Computed values

r2SCAN meta-GGA gives the (210) surface of zirconium copper silicide ZrCuSi [Pnma, no. 62] (remark: on (210), next to Cu and Zr) a r2SCAN H2* dissociation barrier of 0.36 eV, an adsorption energy ΔE_ads of H2 dissociated into neighboring fragments, calculated with r2SCAN of -0.86 eV and a transition-state energy E_TS for dissociative adsorption of H2 (r²SCAN) of 0.00 eV.
r2SCAN meta-GGA predicts that the (10-12) surface of yttrium copper phosphide YCu2P2 [P-3m1, no. 164] has a vacuum work function of 4.7 eV.
r2SCAN meta-GGA gives ordered Hf0.5Ti1.5N [Amm2, no. 38] a shear modulus G of 113 GPa and a modulus of elasticity of 287 GPa.
HSE06, as a correction to r²SCAN+rVV10 gives the (001) surface of bismuth mercury selenide Bi2HgSe4 [C2/m, no. 12] an ionisation energy (IE) of the most stable crystal face calculated with HSE06 of 5.37 eV and a HSE06 electron affinity of 4.14 eV.
r2SCAN meta-GGA gives Ta2Mo intermetallic [I4/mmm, no. 139] a F adsorption energy (r2SCAN) of -1.925 eV.
PBE0 gives the sodium strontium magnesium oxide NaSr7Mg16O24 [Cm, no. 8] (remark: the magnetic order is undecided) a largest site-resolved magnetic moment of 0.71 Bohr magnetons and a spontaneous magnetization of 0.02 T.
r2SCAN meta-GGA gives GdSn3 [Pm-3m] a volumetric mass density of 8.19 g cm⁻³, an energy above the convex hull of competing phases of 46 meV/atom, a cohesive energy per atom of 3.87 eV/atom and an electronic density of states at the Fermi level N(E_F) of 0.58 per eV per atom.
r2SCAN meta-GGA gives TiP (titanium phosphide) [P63/mmc, no. 194] a volumetric mass density of 4.23 g cm⁻³, an energy above the convex hull of competing phases of -177 meV/atom, a cohesive energy per atom of 5.35 eV/atom and an electronic density of states at the Fermi level N(E_F) of 0.39 per eV per atom. Measurements on TiP (P63/mmc) find a density of 4.08 g/cm³ (crystal or theoretical maximum density).
r2SCAN meta-GGA predicts that NdNiAl2 [Cmcm] has a V/N of 19 Å³ per atom.
HSE06 hybrid DFT gives Ra2Nb2O7 [Cmcm] a formation energy from the elements of -2.9 eV/atom.
HSE06 hybrid DFT gives BC7S8Y16 [P-1, no. 2] (remark: the magnetic order is undecided) a largest site-resolved magnetic moment of 0.38 Bohr magnetons, a spontaneous magnetization of 0.00 T and an energetic preference for ferromagnetism over the lowest-lying alternative ordering of -6 meV per magnetic atom.
r2SCAN meta-GGA gives the strontium magnesium silicide Sr3Mg4Si4 [Immm, no. 71] a formation energy from the elements of -0.4 eV/atom.
r2SCAN meta-GGA gives Mg8Au6Al [R-3] a magnetic moment per atom of 0.0 Bohr magnetons per atom.
r²SCAN+rVV10 gives the (001) surface of lead sulfide PbS3 [P21/m, no. 11] (remark: from the mean of two faces 0.6 eV apart) an EA (semi-local DFT) of 4.32 eV and an E_vac − E_VBM (semilocal DFT) of 4.68 eV.
r2SCAN meta-GGA gives the (2-1-13) surface of rhodium aluminum germanide Rh4AlGe3 [R3, no. 146] a γ_surf of 1.4 J/m2.
r²SCAN+rVV10 gives NaAlH4 [I41/a] a V/N of 11 Å³ per atom. Experiment gives it a volume of 11.92 Å³/atom (diffraction).
r2SCAN meta-GGA predicts that Cu16In7O32Sb [C2, no. 5] has a V/N of 10 Å³ per atom.
r2SCAN meta-GGA gives the (0001) surface of Co3Ni intermetallic [P63/mmc, no. 194] (remark: on (0001), O next to Co, H to Co and Ni) a r2SCAN H2O* dissociation barrier of 0.82 eV, a r²SCAN barrier height E_b for dissociative chemisorption of gaseous H2O of 0.48 eV, an adsorption energy ΔE_ads of H2O dissociated into neighboring fragments, calculated with r2SCAN of -0.93 eV and a transition-state energy E_TS for dissociative adsorption of H2O (r²SCAN) of 0.483 eV.
r²SCAN+rVV10 gives 1T-iron(II) iodide a formation energy from the elements of -0.3 eV/atom. Measurements on it find a formation enthalpy of -113 kJ/mol (298 K).
r²SCAN+rVV10 predicts that ordered Hg0.5Cd0.5Te0.5S0.5 [R3m, no. 160] has a V/N of 30 Å³ per atom.
r2SCAN meta-GGA predicts that MgCdSeS [Pna21] has a magnetic moment per atom of 0.0 Bohr magnetons per atom.
r2SCAN meta-GGA gives ordered Hf0.875Zr0.125O2 [P-1, no. 2] a STH level depth of 1.36 eV and a STH binding energy of 0.40 eV.
r²SCAN+rVV10, against HSE06's band edges gives interstitial O in AgCd2AlTe4 [I-42m] an acceptor charge transition level referenced to the VBM of 1.28 eV and a deepest defect level measured from the nearest band edge of 0.55 eV.
HSEsol predicts that α-germanium telluride [R3m, no. 160] has a formation energy from the elements of -0.1 eV/atom. Experiment gives it a formation enthalpy of -0.174 eV/atom.